Simulation summary

At the HSE06 level, monoclinic Cd1 Hg4 Se2 Te4 Zn1 in C2 shows a lattice constant a of 21.11 Å, a lattice constant b of 4.964 Å, a lattice constant c of 7.497 Å, a density of 7.210 g/cm³, a mean distance to the nearest neighbour of 2.592 Å and a β of the conventional cell of 104.8 °.

According to AM05, SrZnF4 in I41/a has a theoretical band gap of 5.21 eV.

At the WC level, Cu3Au-type VIr$_{3}$ shows a volume of 13.8 Å³ per atom. In experiments on it, the volume is 13.85 Å³/atom (diffraction).

At the rev-vdW-DF2 level, orthorhombic Br1 I1 in Cmcm (initial space group Cmc21) shows a density of 4.667 g/cm³, a mean distance to the nearest neighbour of 2.776 Å, a lattice constant c of 8.759 Å and a shortest distance from I to another atom of 2.776 Å. Measurements on Br1 I1 (Cmc21) find a density of 4.4157 g/cm³ (273 K).

At the PBEsol level, rhombohedral Au1 In4 Sb5 in R$\bar{3}$m shows a formation energy of -0.01 eV per atom.

At the r2SCAN-L level, cubic Hf3 Pt1 in Pm$\bar{3}$n shows a theoretical band gap of 0.00 eV.

According to HSE12s, trigonal Ga2 S1 Sb2 Se5 in P$\bar{3}$m1 (+1% uniaxial deformation along [11$\bar{2}$0]) has a density of states within about 0.2 eV of the Fermi level of 0.104 states/eV per atom.

According to PET-OMat-S (machine-learned potential), FeTeSe in P2/m has a formation energy of -0.22 eV per atom.

At the BLYP level, orthorhombic Ba1 Hf1 S4 Sr1 in Cmmm (remark: doubtful) shows a hole mass (harmonic mean over directions) of 0.858 m_e.

At the PBEsol level, trigonal Co2 Pb3 in P$\bar{3}$m1 shows a theoretical band gap of 0.00 eV.

At the HISS level, orthorhombic Hf2 Mn1 Sn2 Zr4 in Amm2 shows a density of states within about 0.2 eV of the Fermi level of 0.538 states/eV per atom.

According to r2SCAN, tetragonal Hf2 Sn1 in I4/mmm (under biaxial strain of -1.5% in the (001) plane) has a lattice constant a of 3.608 Å, a lattice constant c of 9.816 Å, a density of 12.36 g/cm³, a mean distance to the nearest neighbour of 3.017 Å, a shortest distance from Sn to its first shell of neighbours of 3.017 Å and a longest distance from Sn to its first shell of neighbours of 3.608 Å.

At the vdW-DF level, rhombohedral C1 Ge5 Si8 in R3m shows a volume of 21.3 Å³ per atom.

According to r2SCAN, orthorhombic Bi2Se3 in Pnma (+1.5% biaxial strain in the (001) plane, other dimensions held) has a mean electron effective mass of 0.30 electron masses. In experiments on unstrained Bi2Se3 (R-3m), the electron mass is 0.16 m_e (density-of-states, from transport, extrapolated to band edge).

According to LDA, Ba4Bi2S in I4/mmm (remark: doubtful: it includes the strain energy of another functional's geometry) has a formation energy of -1.21 eV per atom.

At the rVV10 level, monoclinic C6 N4 in P2$_{1}$/c shows a bulk modulus of 11 GPa.